Simulation summary

1. B1 LaAs, Ca substitutional on La (CaLa), 3.7% Ca: GGA-PBE cell parameter a 6.192 Å, mean dopant–neighbour distance over the 6 closest atoms 3.115 Å, ΔV/V (per-atom volumes) -0.131 %
2. monoclinic Ni₃Al₄ in C2/m, monoclinic, (1 1 0) facet, 7.2 Å film: GGA-PBEsol E_vac − EF 4.16 eV
3. tetragonal Ge₄Si in I4̄m2, tetragonal, neutral Ge vacancy (VGe) (site 1 of 5), 50-atom cell, Si-rich: PET-OMat-S (machine-learned potential) E_form 3.36 eV
4. IrCuAl4 in R-3m, (11-20) surface, 4.1 Å film: GGA-PBE E_vac − EF 4.46 eV
5. rhombohedral Na₂TaNbO₆ in R3̄, rhombohedral, (112̄0) facet, 11.1 Å film: GGA-PBE ionization energy 6.39 eV
6. Al5PAs3Sb in Cm: PET-OMAD-S (machine-learned potential) (remark: without LO-TO splitting) highest Γ-point phonon frequency 414 cm⁻¹
7. monoclinic YSc₅N₆ in P2/m, monoclinic, neutral antisite Y on the Sc sublattice (YSc) (site 2 of 3), 24-atom cell, from the pure elements: PET-MAD-S 1.6 (machine-learned potential) E_form 1.07 eV
8. SrLi4CTe in R3m, (11-20) surface, 6.4 Å film: GGA-PBEsol (remark: doubtful: the cells may differ in a second way, such as a distortion that only some of them made, so their differences needn't come from the stated change) electron affinity (EA) 2.81 eV
9. Hf2ZrTiO8 in P-42m: GGA-PBEsol calculated density 8.151 g cm⁻³, average nearest-neighbor distance 1.989 Å, cell parameter a 5.024 Å, unit cell dimension c 5.037 Å, average distance from Zr to its 8 nearest neighbors 2.202 Å, average distance from Ti to its 8 nearest neighbors 2.201 Å
10. trigonal Hf₂TiCN₂ in P3̄m1, trigonal: PET-OMat-S (machine-learned potential) B0 246 GPa
11. monoclinic Sn₂ZnO₃ in C2/m, monoclinic, (1 0 0) facet, 4.4 Å film: r²SCAN average nearest-neighbor distance 2.015 Å, geometric slab thickness excluding atomic radii 3.145 Å, minimum interatomic distance 1.976 Å
12. C40 VSi₂, (0001) facet, 10.5 Å film: GGA-PBEsol net magnetization 0.19 μ_B/atom
13. AgReO4 in I41/a, (001) surface, 8.5 Å film: SevenNet-l3i5 (machine-learned potential) surface energy γ 0.14 J m-2
14. ilmenite NiTiO₃: SevenNet-l3i5 (machine-learned potential) cell volume per atom 10.4 Å3/atom [lab value: volume 10.08 Å³/atom (diffraction)]
15. InGaPAs in P3m1, (11-20) surface, 8.1 Å film: r²SCAN (remark: doubtful: it includes the strain energy of another functional's geometry) surface energy γ 0.50 J m-2
16. trigonal BaPb₂Ti₃O₉ in P3m1, trigonal: GGA-PBE formation energy from the elements -2.56 eV/atom
17. In₃Ga₃Se₄Te₂, two-dimensional (2D) nanosheet: PBE+SOC (remark: doubtful) ionization energy 5.31 eV
18. CdPbSSe in R3m, (11-20) surface, 6.1 Å film: GGA-PBEsol ionization energy 5.20 eV
19. monoclinic HfSSe in C2/m, monoclinic, two-dimensional (2D) nanosheet, 1 layer: optB88-vdW (remark: doubtful: the k-points may have missed a band edge, or a crossing of bands) CBM effective mass 0.40 m_0
20. orthorhombic NiAl₃ in Pnma, orthorhombic, Ga substitutional on Al (GaAl) (9-fold site), 4.17% Ga: GGA-PBE density of electronic states g(E) within roughly 0.4 eV on either side of the Fermi level 0.294 states/eV per atom
21. Au, neutral single vacancy (VAu), 27-atom cell: GGA-PBEsol (remark: doubtful) density of electronic states g(E) within roughly 0.4 eV on either side of the Fermi level 0.256 states/eV per atom
22. trigonal Co₂NiSi₆ in P3̄m1, trigonal, (112̄0) facet, 3.8 Å film: GGA-PBEsol E_vac − EF 4.78 eV
23. tetragonal Zr₂NiPdSn₂ in P4̄m2, tetragonal: PET-OMat-S (machine-learned potential) cell volume per atom 20.5 Å3/atom
24. rhombohedral InGaSe₂ in R3m, rhombohedral, two-dimensional (2D) nanosheet, 1 layer: PBE+D3(BJ) cleavage energy Ecl 0.31 J m-2